{"compound": "Pd2ZrMg", "space_group": "#65", "system": "ε_biax = +4.5% in the (100) plane", "method": "revTPSS", "DOS within ~0.2 eV of E_F [states/eV per atom]": 0.754}
{"compound": "Ti5Zr2C3N4", "space_group": "#160", "system": "ε_biax = +2.4% in the (0001) plane", "method": "PET-OMat-S (machine-learned potential)", "strain energy per atom [meV atom⁻¹]": 18.14, "average in-plane normal stress (+ tensile, − compressive) [GPa]": 11.02}
{"compound": "rhombohedral FeBiO3", "space_group": "#161", "method": "PBEsol", "remark": "doubtful", "m_e* [m₀]": 4.48}
{"compound": "Ni5Pd2Fe", "space_group": "#139", "method": "PET-OMat-S (machine-learned potential)", "frequency of the lowest Γ-point optical mode (negative values denote imaginary frequencies) [cm⁻¹]": 120.5}
{"compound": "MoWLu2", "space_group": "#99", "system": "ε_biax = -2% in the (100) plane", "method": "r2SCAN", "V/N [Å³/atom]": 20.9}
{"compound": "In4P2BiSb", "space_group": "#25", "method": "r2SCAN", "V/N [Å³/atom]": 30.9}
{"compound": "Sn4SO7", "space_group": "R3", "method": "PBEsol", "formation energy per atom [eV per atom]": -1.39}
{"compound": "Cu10PtNi5", "space_group": "#65", "method": "EAM (force field)", "V/N [Å³/atom]": 11.5}
{"compound": "TiSiP", "space_group": "P4/nmm", "method": "r2SCAN", "V/N [Å³/atom]": 14.8}
{"compound": "In2Sb2S3Te3", "space_group": "#10", "method": "r2SCAN+D3(BJ)", "mass density [g/cm^3]": 5.768, "mean nearest-neighbour distance [Å]": 2.712, "lattice parameter a [Å]": 6.848, "cell length b [Å]": 4.043, "unit-cell edge length c [Å]": 10.04, "angle between the a and c axes of the conventional cell [°]": 99.48}
{"compound": "Al3Rh2Ni", "space_group": "#164", "method": "PBEsol", "V/N [Å³/atom]": 12.8}
{"compound": "Sc4InN5", "space_group": "#87", "system": "ε_biax = -0.75% in the (001) plane", "method": "PBEsol", "V/N [Å³/atom]": 11.4}
{"compound": "Nb2SrS6", "space_group": "#162", "method": "r2SCAN", "V/N [Å³/atom]": 24.9}
{"compound": "B19 IrMo", "space_group": "#51", "method": "r2SCAN", "DOS within ~0.2 eV of E_F [states/eV per atom]": 0.650, "⟨v_F⟩ [10⁵ m/s]": 5.701}
{"compound": "C12H12CrO6", "space_group": "#146", "system": "at 0.5 GPa", "method": "HSE06+D3(BJ)", "calculated E_g [eV]": 4.43}
{"compound": "Sn3TiS6Se2", "space_group": "#5", "method": "PBEsol", "V/N [Å³/atom]": 23.1}
{"compound": "NbTaN", "space_group": "#129", "method": "r2SCAN", "V/N [Å³/atom]": 13.1}
{"compound": "LuSiNO2", "space_group": "#74", "method": "PBEsol", "m_e* [m₀]": 0.53}
{"compound": "BaSrSb", "space_group": "#139", "method": "PET-OMat-S (machine-learned potential)", "V/N [Å³/atom]": 40.6}
{"compound": "InPd2Ce", "space_group": "#225", "method": "PBEsol+SOC", "DOS within ~0.2 eV of E_F [states/eV per atom]": 1.777, "largest local magnetic moment (spin contribution) [Bohr magnetons]": 0.336, "maximum on-site orbital magnetic moment (absolute value) [Bohr magnetons]": 0.322, "expt.": "InPd2Ce (P63/mmc): ordered moment 0.11 μB (for Ce, In NMR and NQR in the antiferromagnetic state)"}
{"compound": "MgCdTe2", "space_group": "P1", "system": "Cm order with 58% unlike pairs", "method": "HSE06", "calculated E_g [eV]": 2.32}
{"compound": "C16H14IN3S2", "space_group": "P1", "method": "rVV10", "remark": "doubtful", "m_e* [m₀]": 3.95}
{"compound": "GaCrInF6", "space_group": "#5", "method": "PBEsol", "elastic-constant Debye temperature T_D [K]": 222.8}
{"compound": "Ni2YGe2", "space_group": "#129", "system": "in the YPt2Ge2 lattice", "method": "r2SCAN+rVV10", "DOS within ~0.2 eV of E_F [states/eV per atom]": 0.619}
{"compound": "SnHgNa2S2Te2", "space_group": "#42", "system": "+1% uniaxial strain parallel to [001]", "method": "PBEsol", "DOS within ~0.2 eV of E_F [states/eV per atom]": 0.097, "strain energy per atom [meV atom⁻¹]": 0.205, "uniaxial normal stress (compression negative) [GPa]": 0.233}
{"compound": "La2FeCuGe2", "space_group": "P-6m2", "method": "PBEsol", "mass density [g/cm^3]": 7.137, "mean nearest-neighbour distance [Å]": 2.690, "lattice parameter a [Å]": 4.248, "unit-cell edge length c [Å]": 8.074, "avg. NN distance at the Fe site (3 neighbors) [Å]": 2.453}
{"compound": "Ag4Ge2S4TeSe", "space_group": "#8", "system": "+2% biaxial strain in (001), no Poisson relaxation", "method": "PBEsol", "strain energy per atom [meV atom⁻¹]": 6.618, "average in-plane normal stress (+ tensile, − compressive) [GPa]": 2.344}
{"compound": "ZnCdBeSe3", "space_group": "#44", "method": "PBEsol", "m_e* [m₀]": 0.12}
{"compound": "YbTlS2", "space_group": "#194", "system": "in the CsYbS2 lattice", "method": "r2SCAN", "remark": "4f levels left out", "modulus of rigidity (Hill average) [GPa]": 18.25, "Young's modulus (Voigt–Reuss–Hill average) [GPa]": 45.68, "C11 [GPa]": 74.37, "C12 [GPa]": 18.48, "C13 [GPa]": 7.68}
{"compound": "CsCrTe2", "space_group": "R3m", "system": "at 1.5 GPa", "method": "PBEsol", "volumetric strain [%]": -3.713}
{"compound": "Ga7Ti", "space_group": "#225", "system": "in the TiAl7 lattice", "method": "r2SCAN+D3(BJ)-ATM", "calculated E_g [eV]": 0.00}
{"compound": "B2 HfNi", "space_group": "#221", "method": "mBEEF", "formation energy per atom [eV per atom]": -0.44, "expt.": "HfNi (Cmcm): formation enthalpy -96.7 kJ/mol (by direct synthesis calorimetry)"}